| formula | space group | system | experiment | method | remark | highest phonon wavenumber at q = 0 (without LO–TO splitting) [cm-1] |
|---|---|---|---|---|---|---|
| cubic BN | - | +0.75% shear strain between [110] and [001] | unstrained BN (F-43m): highest zone-centre phonon 1054 cm⁻¹ | PBEsol | without LO-TO splitting | 1057 |
| Pb₂MnO₃ | Immm | - | - | PET-OMat-S (machine-learned potential) | not the ground state; without LO-TO splitting | 539 |
| A15 Cr₃Pt | - | at 4.5 GPa | - | HSE06 | doubtful: the run may have ended in a false, metastable or unconverged electronic or spin state; without LO-TO splitting | 253 |
| C38-type MnAlGe | - | -2% biaxial strain in the (110) plane | - | PBEsol | without LO-TO splitting | 361 |
| Rb₂SnBrI₃ | Immm | on the lattice of Cs2SnBrI3 | - | PBEsol | without LO-TO splitting | 109 |
| Ag₂IrCuAl₂ | F222 | - | - | PBEsol | without LO-TO splitting | 371 |
| Ca₂MgNP | P4/mmm | - | - | LDA | without LO-TO splitting | 614 |
| ordered BeSe₀.₅Te₀.₅ | I4̄2d | - | - | MACE-MPA-0+D3(BJ) (machine-learned potential) | without LO-TO splitting | 574 |